Computed values

In experiments on Mg0.25Zn0.75O (alloy, P63mc), the band gap is 3.83 eV (film, optical absorption). According to PBE0@PBE, ordered Mg0.25Zn0.75O (Pm, no. 6) has a calculated widest gap near the Fermi level of 3.871 eV and a calculated gap between filled and empty levels of 3.871 eV.

At the DFT (r2SCAN) level, a neutral Ba vacancy (site 2 of 2) in RbKBa6 (P-6m2) (24-atom cell) shows a density of states within about 0.4 eV of the Fermi level of 1.581 states/eV per atom.

At the DFT-PBE level, GeSiO4 (P21) shows a lattice constant a of 5.064 Å, a lattice constant b of 5.101 Å, a lattice constant c of 7.136 Å, a density of 2.967 g/cm³, a mean distance to the nearest neighbour of 1.685 Å and a β of the conventional cell of 90.26 °.

According to rSCAN, Nb2Y3La3O14 (C2, no. 5) (remark: doubtful: it includes the strain energy of another functional's geometry) has an energy of mixing from La3NbO7 and Y3NbO7 in the Cmcm structure of 4.664 meV/atom.

At the WC level, a (100)-oriented surface of D0a Ni3Ta (8.4 Å thin film) shows a density of states within about 0.2 eV of the Fermi level of 0.663 states/eV per atom.

According to HSE06@PBE, a (10-10)-oriented surface of AlGa5N6 (P31m, no. 157) (14.3 Å thin film) has a calculated band gap of 3.35 eV.

At the PET-OMat-S (machine-learned potential) level, a (0001)-oriented surface of AlGaO3 (R-3, no. 148) (4.4 Å thin film) shows a surface energy of 1.02 J/m².

According to PBE+D3(BJ), the (110) surface of rock-salt LiCl (Fm-3m) (9.1 Å film) has an electron affinity of 1.65 eV.